Simulation summary

With r2SCAN, we obtain for the (11-20) surface of InGa2Al2Sb5 in R3m (6.7 Å film) a conduction band minimum below the vacuum level of 4.6 eV. Calculations on the monoclinic AgPS3(110) surface in C2/m, No. 12 (11.3 Å slab) with PBE yield a conduction band minimum below the vacuum level of 4.3 eV. With PBE, we obtain for the (11-20) surface of Ge3C in R3m (7.3 Å film) a conduction band minimum below the vacuum level of 4.2 eV. With PBE, we obtain for the CuPt-ordered AsGa2Sb(11-20) surface (6.3 Å slab) a conduction band minimum below the vacuum level of 4.6 eV. Calculations on a (0001) film of Al2O3 (about 9 Å thick) with PBE yield a conduction band minimum below the vacuum level of 1.8 eV. Calculations on a slab model of the (110) surface of MgO2Zn (roughly 8 Å in thickness, corresponding to a {100} face of the cubic parent) with PBEsol yield a conduction band minimum below the vacuum level of 3.3 eV. With PBE, we obtain for the rhombohedral Ca2SeTe(11-20) surface in R-3m, No. 166 (6.5 Å slab) a conduction band minimum below the vacuum level of 3.0 eV. Calculations on the anatase O2Ti(110) surface in I4_1/amd, No. 141 (6.7 Å slab) with PBE yield a conduction band minimum below the vacuum level of 4.3 eV. Experiment gives O2Ti (anatase, I41/amd) an electron affinity of 4.2 eV. Calculations on the cubic AlN(110) surface in F-43m, No. 216 (6.2 Å slab) with SCAN yield a conduction band minimum below the vacuum level of 3.1 eV. Experimentally, AlN (phase not stated) has an electron affinity of 1.9 eV (clean surface, approximate). With PBE, we obtain for the monoclinic CdHgS3Zn(010) surface in Cm, No. 8 (4.1 Å slab) a conduction band minimum below the vacuum level of 4.0 eV. With r2SCAN, we obtain for a sheet of Sb2Se3 a conduction band minimum below the vacuum level of 4.6 eV. With HSE06@PBE, we obtain for the tetragonal Al2GaP3(100) surface in I-4m2, No. 119 (3.9 Å slab) a conduction band minimum below the vacuum level of 3.4 eV. Calculations on the scheelite LaNbO4(001) surface (5.9 Å slab) with PBE yield a conduction band minimum below the vacuum level of 2.6 eV. With PBE+D3, we obtain for a (100) film of BaHCl (about 9 Å thick, with Pb for the outermost Ba) a conduction band minimum below the vacuum level of 2.8 eV. Calculations on a freestanding sheet of Br5ClCr2 with PW91 (remark: doubtful) yield a conduction band minimum below the vacuum level of 5.0 eV. Calculations on the wurtzite BP(10-10) surface (5.5 Å slab) with LDA yield a conduction band minimum below the vacuum level of 4.8 eV. Calculations on a neutral Te vacancy (V_Te) in a sheet of GaTe (36-atom simulation cell, biaxially strained in-plane by +2.4%) with PBE (remark: doubtful) yield a conduction band minimum below the vacuum level of 4.6 eV. With PBEsol, we obtain for the rhombohedral BiLi2NbO6(11-20) surface in R-3, No. 148 (7.8 Å slab) a conduction band minimum below the vacuum level of 6.0 eV. With PBE+D3(BJ), we obtain for the GaN(10-10) surface (11.2 Å slab) a conduction band minimum below the vacuum level of 4.2 eV. Experiment gives it an electron affinity of 4.06 eV ((10-10) face, scanning tunnelling spectroscopy in vacuum). With PBEsol, we obtain for a neutral Se-on-Te antisite (site 2 of 8) in a sheet of Bi5SbSeTe8 (30-atom cell) (remark: doubtful: the reference from which the result counts may be unsound) a conduction band minimum below the vacuum level of 4.7 eV. With PBE, we obtain for a neutral Se antisite on the Ge site (Se_Ge) in a sheet of GeSb2Se4 (28-atom supercell) (remark: doubtful) a conduction band minimum below the vacuum level of 4.6 eV. Calculations on the (110) surface of AlSb in F-43m (15.2 Å film) with LDA yield a conduction band minimum below the vacuum level of 4.5 eV. In experiments on it, the electron affinity is 3.65 eV (single crystal, (110) face, photoelectric threshold minus gap). With PBEsol, we obtain for the rhombohedral Pb4S2Se3Sn(11-20) surface in R-3m, No. 166 (4.3 Å slab) a conduction band minimum below the vacuum level of 3.1 eV. Calculations on the (11-20) surface of ZnTlGaO4 in R3m (6.8 Å film) with PBE+D3(BJ) yield a conduction band minimum below the vacuum level of 5.4 eV.